r2SCAN+D3(BJ) run on SnMo2Se6 (space group Cm, #8), (001) plane strained biaxially by -1.6% finished: cell parameter a = 12.74 Å, b-axis length = 3.367 Å, unit-cell parameter c = 10.34 Å, D_calc = 6.620 g/cm³, average nearest-neighbor distance = 2.558 Å, distance from molybdenum to the closest atom in its first coordination shell = 2.495 Å
r2SCAN+D3(BJ) run on fcc Xe (space group Fm-3m, #225) finished: cell parameter a = 6.259 Å, D_calc = 3.557 g/cm³, average nearest-neighbor distance = 4.426 Å; vs measured: a = 6.35 Å (fcc), density 3560 kg/m³ (fcc)
r2SCAN+rVV10 run on Ti4SnS6Se4 (space group P3m1), at 0.5 GPa finished: cell parameter a = 3.520 Å, unit-cell parameter c = 29.32 Å, D_calc = 4.319 g/cm³, average nearest-neighbor distance = 2.485 Å, mean bond length between the Ti site and its 6 nearest neighbours = 2.483 Å
DFT-HSE06 run on Rb2SiH6 (space group Fm-3m), -2% biaxial strain in the (111) plane finished: cell parameter a = 8.079 Å, D_calc = 2.585 g/cm³, average nearest-neighbor distance = 1.882 Å, distance from rubidium to the closest atom in its first coordination shell = 2.857 Å, longest Rb bond length in the first coordination shell = 2.930 Å, (111) out-of-plane strain = 1.413 %; vs measured: unstrained Rb2SiH6 (Fm-3m): a = 8.157 Å (powder X-ray diffraction)